crystal & symmetry & case & experimental value & functional & result \\
\hline
AlAsB2P2 & I-4m2, no. 119 & - & - & r2SCAN+D4 & c13 73.46 GPa; c33 264.2 GPa; c44 110.5 GPa; Poisson's ratio from the Hill-averaged bulk and shear moduli 0.195; Vickers hardness H_V from an empirical formula 14.77 GPa; longitudinal sound speed in the polycrystalline material 8.671 km/s \\
lonsdaleite silicon & - & +1.6% uniaxial deformation along [11-20] & unstrained Si (phase not stated): smallest direct gap 3.4 eV (4 K) & GGA-PBE & theoretical lowest direct band-gap energy E_dir 0.779 eV \\
fluorite TiO2 & Fm-3m & - & TiO2 (rutile, P42/mnm): bulk modulus 222 GPa (298 K) & GGA-PBEsol & bulk elastic modulus 271 GPa \\
zinc-blende InP & F-43m & -0.5% uniaxial strain along [111] & unstrained InP (F-43m): volume 25.27 Å³/atom (diffraction) & PBE+D3(BJ) & atomic volume 25 Å^3/atom \\
ordered AlSb0.25P0.75 & P-43m, no. 215 & - & - & GGA-PBEsol & ρ_calc 2.983 g/cm3; average nearest-neighbour interatomic distance 2.424 Å; unit-cell edge length a 5.642 Å; average distance from Sb to its 4 nearest neighbors 2.575 Å; average distance from P to its 4 nearest neighbors 2.402 Å \\
AlB2-type molybdenum diboride & - & - & MoB2 (phase not stated): Debye temperature 534 K (calorimetric, low temperature, acoustic modes only convention, low-temperature heat capacity) & GGA-PBEsol & θ_D^el 767.6 K \\
ordered Mg0.5Hg0.5S & P-4m2, no. 115 & - & - & GGA-PBEsol & atomic volume 24 Å^3/atom \\
rock-salt lithium chloride & Fm-3m, no. 225 & under 4 GPa & LiCl (Fm-3m) at ambient pressure: volume 17.00 Å³/atom (diffraction) & PET-MAD-S 1.6+D3(BJ) (machine-learned potential) & atomic volume 15 Å^3/atom \\
HfWSi & P3m1 & - & - & PET-MAD-S 1.6 (machine-learned potential) & G_VRH 59.48 GPa; VRH Young's modulus 158.2 GPa; c11 216.0 GPa; c12 83.67 GPa; c13 148.0 GPa; c33 253.5 GPa \\
ordered In0.5Al0.5P & P3m1, no. 156 & - & - & GGA-PBE & formation energy -0.4 eV/atom \\
antifluorite potassium telluride & - & under biaxial strain of +1% in the (001) plane & - & GGA-PBE & theoretical lowest direct band-gap energy E_dir 2.188 eV \\
Al3CoNiPt & P4mm, no. 99 & - & - & PET-OMat-S (machine-learned potential) & atomic volume 13 Å^3/atom \\